## Te in C2/m
r2SCAN results
lattice constant a: 7.637 Å
b: 4.307 Å
unit-cell edge length c: 5.965 Å
density ρ: 6.480 g/cm³
nearest-neighbor distance averaged over all atoms: 3.057 Å
conventional-cell β: 90.94 °
experimental value: Te (hexagonal-rhombohedral, P3121): density 6.24 g/cm³ (293 K)

## monoclinic ordered GeS<sub>0.5</sub>Te<sub>0.5</sub> in Pm
GW (G0W0@PBE) results
calculated smallest direct gap: 0.586 eV

## orthorhombic ReMo<sub>3</sub>S<sub>8</sub> in Pmm2, (010) biaxial strain, ε = -4.5%
optB86b-vdW results
remark: doubtful: the average over energy may be far from the value at the Fermi level itself, and can even change the other way
electronic density of states near the Fermi level (within about 0.4 eV): 0.213 states/eV per atom

## beta-Ag<sub>3</sub>SI
PBE results
calculated smallest direct gap: 1.113 eV
experimental value: Ag3SI (α, Im-3m): optical gap 1.47 eV (298 K, quenched, photoacoustic spectroscopy)

## trigonal WTi<sub>4</sub>CN<sub>4</sub> in P3m1
PET-OMat-S (machine-learned potential) results
lowest Γ-point phonon frequency excluding acoustic modes (imaginary reported as negative): 82.07 cm^-1

## In3GaP4 in Amm2
MACE-MPA-0 (machine-learned potential) results
remark: without LO-TO splitting
top zone-centre optical mode: 333 cm^-1

## rhombohedral GaBiN<sub>2</sub> in R-3m
r2SCAN results
calculated band gap: 0.00 eV

## rhombohedral TiSrO<sub>3</sub> in R3m
WC results
electron effective mass: 0.61 mₑ
experimental value: TiSrO3 (Pm-3m): electron mass 1.8 mₑ (roughly, a density-of-states mass, at light doping, below 9 K, from the electronic specific heat, on Nb-doped single crystals)

## rhombohedral ordered TiPtGe<sub>0.5</sub>Si<sub>0.5</sub> in R3m
PBE results
electron effective mass: 0.56 mₑ

## rammelsbergite (NiAs2) in Pnnm
RPBE results
average volume per atom: 17.1 Å³/atom
experimental value: volume 16.29 Å³/atom (diffraction)

## orthorhombic MgGeN2 in Pna21, +3% biaxial strain in the (001) plane
PET-OMat-S (machine-learned potential) results
ΔE vs. the undeformed cell: 20.02 meV/atom
avg. in-plane stress (+ = tension): 8.399 GPa

## hexagonal PbBeN<sub>2</sub> in P-6m2
MACE-MPA-0 (machine-learned potential) results
remark: doubtful: it includes the strain energy of another functional's geometry
ΔE<sub>f</sub>: 1.23 eV/atom

## tetragonal ZnO in P4/nmm
rVV10 results
average volume per atom: 13.8 Å³/atom
experimental value: ZnO (P63mc): volume 11.90 Å³/atom (298 K, diffraction)

## orthorhombic TaAl<sub>3</sub>O<sub>7</sub> in Cmmm
PBE results
electron effective mass: 0.34 mₑ

## tetragonal PbSiGe<sub>2</sub> in P-4m2
LDA results
average volume per atom: 25.2 Å³/atom

## monoclinic FeAu<sub>3</sub> in C2/m
MACE-MPA-0 (machine-learned potential) results
lowest Γ-point phonon frequency excluding acoustic modes (imaginary reported as negative): 54.85 cm^-1

## monoclinic ordered Mg<sub>0.25</sub>Zn<sub>0.75</sub>O in Pm
PBE+D3 results
electron effective mass: 0.21 mₑ

## rhombohedral ordered Ge<sub>0.9</sub>Si<sub>0.1</sub> in R3m, (10-10) biaxial strain, ε = -1.5%
PET-MAD-S 1.6 (machine-learned potential) results
ΔE vs. the undeformed cell: 4.107 meV/atom
avg. in-plane stress (+ = tension): -2.018 GPa

## rhombohedral HgB<sub>2</sub>TiO<sub>6</sub> in R-3
PBEsol results
average volume per atom: 10.4 Å³/atom

## orthorhombic WHfO<sub>5</sub> in Pmn2<sub>1</sub>, (010) biaxial strain, ε = -0.5%
PET-OMat-S (machine-learned potential) results
ΔE vs. the undeformed cell: 0.798 meV/atom
avg. in-plane stress (+ = tension): -1.815 GPa

## monoclinic CdSnO<sub>2</sub> in P2<sub>1</sub>/m, constrained to the SnZnO<sub>2</sub> lattice
PBE+D3(BJ) results
nearest-neighbor distance averaged over all atoms: 2.082 Å
average distance from the Cd site to its 4 nearest neighbors: 2.244 Å

## tetragonal Al<sub>2</sub>ScLaO<sub>6</sub> in I-42m, under an applied pressure of 1.5 GPa
PBEsol results
calculated smallest direct gap: 3.004 eV

## GeBi<sub>2</sub>Se<sub>4</sub>, 2D form
r2SCAN results
remark: doubtful
ionization potential (IP): 5.91 eV

## trigonal PbMgSSe in P3m1
PET-OMAD-S (machine-learned potential) results
average volume per atom: 30.2 Å³/atom